First-principles data

* NbAs (niobium arsenide) (I41md): DFT (PBE) cell volume per atom 18 Å³/atom; vs experiment: volume = 17.39 Å³/atom (diffraction)
* In2Ga5As2Sb5 (Cm), -1% (100) biaxial strain: DFT (PBEsol) cell volume per atom 28 Å³/atom
* InN (indium nitride) (F-43m): DFT (PBE) cell volume per atom 16 Å³/atom; vs experiment: InN (P63mc): volume = 15.39 Å³/atom (diffraction)
* Ba2SrTi3O9 (barium strontium titanium oxide) (Cm): DFT (PBE) cell volume per atom 13 Å³/atom
* RuAl5Cu (P-6m2): DFT (PBE) cell volume per atom 15 Å³/atom
* intermetallic Fe2Co2Ni (I4mm): EAM (force field) cell volume per atom 11 Å³/atom
* Mo3Ru3Ge2Si (P-6): DFT (PBEsol) cell volume per atom 14 Å³/atom
* gamma-Co2SiO4, -1.5% (001) biaxial strain: rigid-ion Morse (force field) cell volume per atom 10 Å³/atom; vs experiment: unstrained Co2SiO4 (Pnma): volume = 10.51 Å³/atom (2 K, diffraction)